Simulation summary

When trigonal Ga2NP (P3m1) (-0.75% uniaxial strain along [11-20]) is calculated with DFT-PBE, the cell length a is 3.559 Å, the unit cell dimension c is 17.65 Å, the crystallographic density D_x is 4.770 g/cm³, the mean NN distance is 2.097 Å, the shortest N nearest-neighbour distance is 1.965 Å and the largest N–ligand distance in the first coordination shell is 2.134 Å. We ran DFT-PBE on monoclinic Ge3Si7 (Cm) (-0.8% uniaxial strain along [010]) and found that its cell length a is 20.43 Å, its b is 3.900 Å, its unit cell dimension c is 5.566 Å, its crystallographic density D_x is 3.227 g/cm³, its mean NN distance is 2.386 Å and its shortest Ge nearest-neighbour distance is 2.417 Å. We ran DFT-PBEsol on Ta2TiC3 (C2/m) and found that its cell length a is 13.56 Å, its b is 3.112 Å, its unit cell dimension c is 6.219 Å, its crystallographic density D_x is 11.59 g/cm³, its mean NN distance is 2.178 Å and its conventional-cell β is 103.3 degrees. When CoCuZn4Hg4 (Cmm2) (-3.6% uniaxial strain along [100]) is calculated with DFT-PBE, the cell length a is 5.796 Å, the b is 8.425 Å, the unit cell dimension c is 16.77 Å, the crystallographic density D_x is 9.623 g/cm³, the mean NN distance is 2.506 Å and the shortest Cu nearest-neighbour distance is 2.438 Å. We ran DFT-PBEsol on rhombohedral Be2KBO3F2 (R32) and found that its cell length a is 4.432 Å, its unit cell dimension c is 18.80 Å, its crystallographic density D_x is 2.397 g/cm³ and its mean NN distance is 1.598 Å. Experiment gives it a = 4.429 Å (R32 layered structure, 300 K, synchrotron powder XRD) and a density of 2.4 g/cm³ (single crystal). We ran PBE+U on orthorhombic CrSnTlF7 (Cmcm) and found that its cell length a is 6.587 Å, its b is 11.69 Å and its unit cell dimension c is 8.236 Å. When rhombohedral ZrHf2CN (R3m) (-1.5% biaxial strain in the (0001) plane) is calculated with DFT-r2SCAN, the cell length a is 3.225 Å, the unit cell dimension c is 23.96 Å, the crystallographic density D_x is 10.95 g/cm³, the mean NN distance is 2.225 Å, the shortest C nearest-neighbour distance is 2.204 Å and the largest C–ligand distance in the first coordination shell is 2.358 Å. We ran DFT-PBEsol on trigonal Ga2InScO6 (P-3m1) and found that its cell length a is 3.311 Å, its unit cell dimension c is 11.88 Å, its crystallographic density D_x is 5.816 g/cm³ and its mean NN distance is 1.980 Å. We ran DFT (LDA) on cubic Fe2LaBaO6 (Fm-3m) and found that its cell length a is 7.601 Å, its crystallographic density D_x is 7.318 g/cm³ and its mean NN distance is 2.058 Å. We ran DFT-PBE on orthorhombic Fe4Tm3Si4 (Immm) and found that its cell length a is 4.034 Å, its b is 6.589 Å and its unit cell dimension c is 13.13 Å. When monoclinic Ge2FeVO6 (C2/c) is calculated with PBE+U, the cell length a is 9.992 Å, the b is 9.300 Å, the unit cell dimension c is 5.265 Å and the conventional-cell β is 101.8 degrees. When CsMnCl3 (R-3m) (+3% uniaxial strain along [1-100]) is calculated with DFT-PBEsol (remark: not the ground state), the cell length a is 7.352 Å, the unit cell dimension c is 26.81 Å, the crystallographic density D_x is 3.572 g/cm³, the mean NN distance is 2.714 Å, the shortest Mn nearest-neighbour distance is 2.491 Å and the largest Mn–ligand distance in the first coordination shell is 2.543 Å. In the lab, unstrained CsMnCl3 (CsMnCl3 I (rhombohedral, 9-layer), R-3m) shows a density of 3.48 g/cm³ (immersion). In the lab, unstrained CsMnCl3 (CsMnCl3-I, rhombohedral, R-3m) shows a = 7.29, c = 27.317 Å (single crystal, X-ray diffraction). When tetragonal Ti2PbSrO6 (P4/mmm) (+1.2% biaxial strain in the (001) plane) is calculated with DFT-PBE, the cell length a is 3.998 Å, the unit cell dimension c is 7.841 Å, the crystallographic density D_x is 6.447 g/cm³, the mean NN distance is 2.141 Å, the shortest Ti nearest-neighbour distance is 1.948 Å and the largest Ti–ligand distance in the first coordination shell is 1.999 Å. When hexagonal Al3Hf3C5 (P63/mmc) is calculated with DFT-PBE, the cell length a is 3.328 Å, the unit cell dimension c is 27.49 Å, the crystallographic density D_x is 8.521 g/cm³, the mean NN distance is 2.134 Å, the shortest C nearest-neighbour distance is 1.922 Å and the largest C–ligand distance in the first coordination shell is 2.354 Å. When monoclinic PbBiBa2O6 (C2/m) is calculated with DFT-PBE, the cell length a is 10.70 Å, the b is 6.173 Å, the unit cell dimension c is 6.216 Å, the crystallographic density D_x is 7.813 g/cm³, the mean NN distance is 2.307 Å and the conventional-cell β is 125.4 degrees. When tetragonal NbFeBa2O6 (P4/mmm) is calculated with DFT-PBE, the cell length a is 4.038 Å, the unit cell dimension c is 8.442 Å, the crystallographic density D_x is 6.265 g/cm³ and the mean NN distance is 2.160 Å. When tetragonal Zn2SrGe2 (I4/mmm) is calculated with DFT-r2SCAN, the cell length a is 4.386 Å, the unit cell dimension c is 10.55 Å, the crystallographic density D_x is 5.953 g/cm³, the mean NN distance is 2.720 Å, the shortest Sr nearest-neighbour distance is 3.351 Å and the largest Sr–ligand distance in the first coordination shell is 3.429 Å. In the lab, it shows a = 4.391, c = 10.632 Å (powder XRD). When rhombohedral Ru11Mo (R32) is calculated with DFT-PBE, the cell length a is 4.725 Å, the unit cell dimension c is 25.85 Å, the crystallographic density D_x is 12.04 g/cm³ and the mean NN distance is 2.652 Å. When cubic HfO2 (Fm-3m) is calculated with DFT-PBEsol, the cell length a is 5.021 Å, the crystallographic density D_x is 11.05 g/cm³, the mean NN distance is 2.174 Å and the min. NN distance for Hf is 2.174 Å. Experiment gives HfO2 (Fm-3m) a = 5.115 Å (fluorite) and a density of 10.3 g/cm³ (fluorite, high-temperature phase). When rhombohedral Al10CuMo (R-3) is calculated with DFT-r2SCAN, the cell length a is 4.887 Å, the unit cell dimension c is 26.48 Å, the crystallographic density D_x is 3.906 g/cm³ and the mean NN distance is 2.721 Å. When trigonal GaCuOTe (P3m1) (at 4.5 GPa) is calculated with DFT-PBEsol, the cell length a is 3.496 Å, the unit cell dimension c is 6.482 Å, the crystallographic density D_x is 6.701 g/cm³, the mean NN distance is 2.132 Å, the shortest Te nearest-neighbour distance is 2.499 Å and the largest Te–ligand distance in the first coordination shell is 2.739 Å. When trigonal Al5In3N8 (P3m1) is calculated with DFT-r2SCAN, the cell length a is 3.258 Å, the unit cell dimension c is 21.36 Å, the crystallographic density D_x is 5.001 g/cm³ and the mean NN distance is 1.937 Å. We ran PBE+U on orthorhombic AgAuNi2F7 (Imma) and found that its cell length a is 7.171 Å, its b is 10.31 Å and its unit cell dimension c is 8.116 Å. When tetragonal TiZrO4 (I-4m2) (+1% uniaxial strain along [110]) is calculated with DFT-PBEsol, the cell length a is 3.897 Å, the unit cell dimension c is 10.11 Å, the crystallographic density D_x is 4.393 g/cm³, the mean NN distance is 1.980 Å, the shortest O nearest-neighbour distance is 1.963 Å and the largest O–ligand distance in the first coordination shell is 2.167 Å. In the lab, unstrained TiZrO4 (orthorhombic, Pbcn) shows a density of 5.15 g/cm³ (theoretical density from unit cell). When monoclinic Sn3InAu (Cc) (-1.5% uniaxial strain along [001]) is calculated with DFT-r2SCAN, the cell length a is 11.78 Å, the b is 6.573 Å, the unit cell dimension c is 6.493 Å, the crystallographic density D_x is 8.823 g/cm³, the mean NN distance is 2.871 Å and the shortest Sn nearest-neighbour distance is 2.856 Å. We ran DFT-PBEsol on monoclinic GaCuCd4O6 (P2/m) (at 6 GPa) and found that its cell length a is 5.668 Å, its b is 3.117 Å, its unit cell dimension c is 7.805 Å, its crystallographic density D_x is 8.177 g/cm³, its mean NN distance is 2.168 Å and its shortest Ga nearest-neighbour distance is 2.022 Å. When monoclinic FeCrB8 (P2/m) is calculated with DFT-PBEsol, the cell length a is 4.575 Å, the b is 2.923 Å, the unit cell dimension c is 5.345 Å, the crystallographic density D_x is 4.514 g/cm³, the mean NN distance is 1.772 Å and the conventional-cell β is 90.30 degrees. When InSb (Pmmn) is calculated with DFT-PBE, the cell length a is 5.631 Å, the b is 6.133 Å, the unit cell dimension c is 3.265 Å, the crystallographic density D_x is 6.967 g/cm³ and the mean NN distance is 3.067 Å. Experimentally, InSb (zincblende, F-43m) has a density of 5780 kg/m³ (298 K). We ran DFT-PBEsol on InGa4Sb5 (Cm) and found that its cell length a is 14.50 Å, its b is 4.378 Å, its unit cell dimension c is 10.71 Å, its crystallographic density D_x is 5.625 g/cm³, its mean NN distance is 2.658 Å and its conventional-cell β is 119.5 degrees. When RuBiFe2O6 (R3) (at 3 GPa) is calculated with DFT-PBE, the cell length a is 5.325 Å, the unit cell dimension c is 14.16 Å, the crystallographic density D_x is 7.417 g/cm³ and the mean NN distance is 1.990 Å. We ran DFT-PBE on trigonal Cr4Mo4CN7 (P3m1) (+1% biaxial strain in the (0001) plane) (remark: doubtful) and found that its cell length a is 2.812 Å, its unit cell dimension c is 21.68 Å, its crystallographic density D_x is 7.851 g/cm³, its mean NN distance is 2.089 Å, its shortest Cr nearest-neighbour distance is 2.045 Å and its largest Cr–ligand distance in the first coordination shell is 2.074 Å. When trigonal V2CN (P-3m1) (spins ferromagnetic) is calculated with DFT-PBEsol, the cell length a is 2.775 Å, the unit cell dimension c is 10.49 Å, the crystallographic density D_x is 6.073 g/cm³ and the mean NN distance is 2.067 Å.